r²SCAN predicts that YSc$_{2}$RhIn$_{3}$Ge$_{2}$ [Amm2] has a volume of 20.5 Å³/atom.

r²SCAN gives Ca2Au4Ga3Sn [P-4m2] a volume of 21.2 Å³/atom.

r²SCAN gives RhPuF$_{6}$ [R$\bar{3}$] a volume of 15.1 Å³/atom.

In the lab, C4H5DyN2O7S (P21/c) shows a volume of 10.40 Å³/atom (293 K, diffraction). r²SCAN+rVV10 gives monoclinic C4H5DyN2O7S [P21/c, No. 14] a volume of 10.1 Å³/atom.

r²SCAN predicts that Ni$_{2}$AlSi [P2$_{1}$] has a volume of 11.5 Å³/atom.

r²SCAN gives La$_{2}$FeC$_{2}$ [Pnma] a volume of 17.9 Å³/atom.

r²SCAN predicts that KCaPdF$_{6}$ [Imma] has a volume of 15.6 Å³/atom.

r²SCAN+rVV10 predicts that Fr3Te2Se2 [P-1] has a volume of 44.8 Å³/atom.

r²SCAN gives ZrNiSiP [P4/nmm] a volume of 14.7 Å³/atom.

r²SCAN gives KNiSnS$_{3}$ [P2$_{1}$/m] a volume of 23.6 Å³/atom.

r²SCAN gives Ca2Ag3Zn5 [P-4m2] a volume of 19.7 Å³/atom.

r²SCAN predicts that RaPbTeO$_{6}$ [P312] has a volume of 17.3 Å³/atom.

r²SCAN predicts that Rb$_{2}$Be(SO$_{4}$)$_{2}$·2H$_{2}$O [P2$_{1}$/c] has a volume of 13.1 Å³/atom.

As measured, C6H6CuIN2O (P21/c) has a volume of 11.90 Å³/atom (173 K, diffraction). r²SCAN+rVV10 predicts that C$_{6}$H$_{6}$CuIN$_{2}$O [P2$_{1}$/c] has a volume of 12.1 Å³/atom.

r²SCAN gives LaPdGa [Pnma] a volume of 21.7 Å³/atom.

r²SCAN predicts that Ac$_{2}$ScInO$_{6}$ [P2$_{1}$/c] has a volume of 14.3 Å³/atom.

r²SCAN+rVV10 gives Na$_{4}$P$_{2}$Se$_{6}$ [Cmce] a volume of 25.5 Å³/atom.

r²SCAN predicts that Tl3AgMo2O8 [P-3m1] has a volume of 17.7 Å³/atom.

r²SCAN+U predicts that CoMnSeO6 [C2/c] has a volume of 9.5 Å³/atom.

Experimentally, Sb2S6O21 (P-1) has a volume of 13.51 Å³/atom (diffraction). r²SCAN+rVV10 predicts that Sb$_{2}$S$_{6}$O$_{21}$ [P$\bar{1}$] has a volume of 13.2 Å³/atom.

r²SCAN+U predicts that CuMg$_{14}$MnO$_{16}$ [Pmmm] has a volume of 9.4 Å³/atom.

r²SCAN+U predicts that Na$_{2}$CeVO$_{4}$ [P2/m] has a volume of 12.8 Å³/atom.

When LiCaAl3N4 (I41/a) is measured, the volume is 11.13 Å³/atom (293 K, diffraction). r²SCAN predicts that LiCaAl$_{3}$N$_{4}$ [I4$_{1}$/a] has a volume of 11.1 Å³/atom.

r²SCAN+rVV10 predicts that C$_{6}$H$_{38}$B$_{2}$MgN$_{18}$ [R$\bar{3}$] has a volume of 8.2 Å³/atom.

r²SCAN+rVV10 gives Sr$_{2}$Ag$_{2}$BiSb [P$\bar{6}$m2] a volume of 28.8 Å³/atom.

r²SCAN gives Li2AuAs [Cmcm] a volume of 17.6 Å³/atom.

r²SCAN gives CaLa$_{6}$Zn$_{5}$ [Cmmm] a volume of 27.8 Å³/atom.

r²SCAN gives La2ScRh3Sb4 [P-4m2] a volume of 23.0 Å³/atom.

r²SCAN gives Y$_{8}$GeSe$_{4}$S$_{3}$ [R$\bar{3}$m] a volume of 23.1 Å³/atom.

r²SCAN+rVV10 gives Sr$_{4}$GeAs$_{4}$ [P$\bar{4}$3n] a volume of 29.0 Å³/atom.

r²SCAN+rVV10 predicts that Li2SrPuCl8 [P2/m] has a volume of 26.3 Å³/atom.

r²SCAN+U+rVV10 predicts that NiFe$_{2}$Br$_{6}$Cl$_{2}$ [P$\bar{3}$] has a volume of 29.6 Å³/atom.